Calculated properties

crystal & symmetry & case & functional & calculated band gap [eV] & lab value \\
\hline
MoWS$_{4}$ & P$\bar{6}$m2, No. 187 & P = 0.5 GPa & optB88-vdW & 0.9 & MoWS4 (alloy, P63/mmc) at ambient pressure: band gap = 1.4 eV (photoluminescence at ambient conditions) \\
AlGa$_{2}$N$_{3}$ & P3m1, No. 156 & P3m1 configuration, 17% heteroatomic pairs & HSEsol & 3.7 & AlGa2N3 (alloy, P63mc): band gap = 4.09 eV (film, photoluminescence peak) \\
B1 LiH & - & (001) in-plane biaxial strain of -1% & mBJ & 4.7 & - \\
CdN$_{4}$ & C2/m, No. 12 & - & revTPSS & 0.0 & - \\